1. ordered Ge0.5Si0.5C (P3m1, No. 156), under biaxial strain of +3.6% in the (11-20) plane: GFN1-xTB (tight binding) mean atomic volume 12 Å^3/atom
2. CrFeO3 (R3c): vdW-DF-cx mean atomic volume 10 Å^3/atom
3. GdSeS (P4/nmm): MACE-MPA-0 (machine-learned potential) mean atomic volume 22 Å^3/atom
4. ordered GaP0.75As0.25 (Amm2, No. 38): PBE mean atomic volume 22 Å^3/atom
5. ordered Sn0.5Ge1.5Pb (I-4m2, No. 119), uniaxially strained by +4.5% along [100]: PBEsol mean atomic volume 31 Å^3/atom
6. 3C-SiC (F-43m), at 10 GPa: LAK mean atomic volume 10 Å^3/atom; vs experiment: SiC (F-43m) at ambient pressure: volume 10.35 Å³/atom (diffraction)
7. beta-quartz SiO2: PBEsol mean atomic volume 14 Å^3/atom; vs experiment: volume 13.23 Å³/atom (diffraction)
8. MgFeO2 (Pmmm), +0.5% biaxial strain in the (001) plane: PBE mean atomic volume 10 Å^3/atom
9. ordered In0.25Ga0.25Al0.5Sb (P-42m, No. 111): MACE-MPA-0+D3(BJ) (machine-learned potential) mean atomic volume 30 Å^3/atom
10. FeSi-type CrSi, under biaxial strain of +3% in the (001) plane: PBEsol mean atomic volume 12 Å^3/atom; vs experiment: unstrained CrSi (P213): volume 12.33 Å³/atom (diffraction)
11. CrHf4NbN6 (P-3m1), -1.2% uniaxial strain along [0001]: PBEsol mean atomic volume 11 Å^3/atom
12. ordered Zr0.25Ti0.75O2 (P-4m2, No. 115), uniaxially strained by -1.5% along [001]: PBE mean atomic volume 12 Å^3/atom
13. CuInSn (I4mm, No. 107), at 1 gigapascals: PET-OMat-S (machine-learned potential) mean atomic volume 21 Å^3/atom
14. ordered K0.5Li0.5Te0.25Se0.75 (P3m1, No. 156), at 0.5 gigapascals: WC mean atomic volume 27 Å^3/atom
15. SiSn (Pmma), -3% uniaxial strain along [010]: PBE mean atomic volume 27 Å^3/atom
16. Sn2SSe (R-3m): MACE-MPA-0 (machine-learned potential) mean atomic volume 26 Å^3/atom